crystal, symmetry, functional, bulk modulus [GPa], expt.
Ge1 In2 Na2 Se6, Cc, r2SCAN+rVV10, 22, -
trirutile Cr2MoO6, -, r2SCAN+U, 226, -
magnesium chromite, Fd-3m, r2SCAN+U+rVV10, 191, "bulk modulus 189.6 GPa (with its pressure derivative fixed at 4, by X-ray diffraction, on a single crystal)"
zirconium vanadium oxide ZrV2O4, Cmmm, r2SCAN+U, 110, -